First-principles data

formula & symmetry & case & theory & result & expt. \\
\hline
wurtzite lithium fluoride & #186 & - & GW (G0W0 from PBEsol) & calculated smallest direct gap 12.01 eV & LiF (NaCl structure, Fm-3m): band gap = 13.6 eV \\
orthorhombic YGaTe$_{2}$H$_{2}$ & #25 & - & DFT (PBEsol) & volume 19.0 Å³/atom & - \\
monoclinic Pb$_{3}$Hg$_{2}$S$_{5}$ & #12 & - & DFT (r2SCAN) & density 8.038 g/cm³; mean distance to the nearest neighbour 2.799 Å; lattice constant a 13.45 Å; lattice constant b 4.059 Å; lattice constant c 10.09 Å; β of the conventional cell 117.5 ° & - \\
monoclinic antimony pentoxide & #14 & under 2.5 GPa & SevenNet-0 (machine-learned potential) & volume 11.6 Å³/atom & Sb2O5 (C2/c) at ambient pressure: volume = 11.37 Å³/atom (diffraction) \\
tetragonal KAgO & #139 & - & DFT (PBEsol) & bulk modulus 33 GPa & - \\
Hg2PF & R3m & at 4.5 GPa & DFT (PBEsol) & density of states within about 0.2 eV of the Fermi level 0.161 states/eV per atom & - \\
InGaO3 & R32 & - & vdW-DF-cx & calculated band gap 1.28 eV & InGaO3 (β-Ga2O3 type, C2/m): band gap = 3.3 eV (approximate) \\
tetragonal vanadium dioxide & #139 & (100) in-plane biaxial strain of -1% & DFT (PBEsol) & magnetic moment 0.32 μB/atom & - \\